| Compound | Symmetry | Method | V/N [Å³ per atom] | experiment |
|---|---|---|---|---|
| LaTi2TaO8 | #119 | PBE | 13.4 | - |
| ε-indium monoselenide | - | PBE+D3 | 30.2 | - |
| Au4Ag | #166 | EAM (force field) | 16.9 | - |
| TaMoSe2S2 | Cm | PBE+D3(BJ) | 18.9 | - |
| ordered Hf0.5Zr0.5Cl4 | #3 | optB88-vdW | 26.3 | - |
| wurtzite ZnS | P63mc | LDA | 18.7 | volume = 19.81 Å³/atom (diffraction) |
| CaY2Se4 | P2/m | PBEsol | 27.4 | - |
| Ba2ZrTiO6 | #225 | PW91 | 14.0 | - |
| YSc3AlN5 | #8 | PBEsol | 11.4 | - |
| Co2Pd | #164 | MEAM (force field) | 12.5 | - |
| Ga3SeS2 | #12 | r2SCAN+rVV10 | 22.6 | - |
| WMoSSe3 | #31 | r2SCAN+D3(BJ) | 19.9 | - |
| Co4HfZrGe4 | Cmmm | WC | 14.3 | - |
| Eu4Cl5F3 | #215 | PBEsol | 22.8 | - |
| PbSnSSe | R3m | r2SCAN+rVV10 | 26.6 | - |
| VPd3Ni2SiGe2 | #6 | PBEsol | 13.5 | - |
| antimony(III) phosphate (SbPO4) | #11 | PBE+D3(BJ) | 13.7 | - |
| CoNiSi4 | C2/m | PBEsol | 12.6 | - |
| chalcopyrite zinc tin antimonide | - | PBEsol | 31.1 | - |
| cobalt aluminide (CoAl) | #166 | PBEsol | 12.0 | - |
| FePdNi | Imm2 | PBEsol | 12.2 | - |
| cubic BZO | - | PBEsol | 14.6 | volume = 14.73 Å³/atom (diffraction) |
| PdNiSi2 | #11 | PBEsol | 13.2 | - |
| Ga2AsN | P-4m2 | PET-MAD-S 1.6 (machine-learned potential) | 16.5 | - |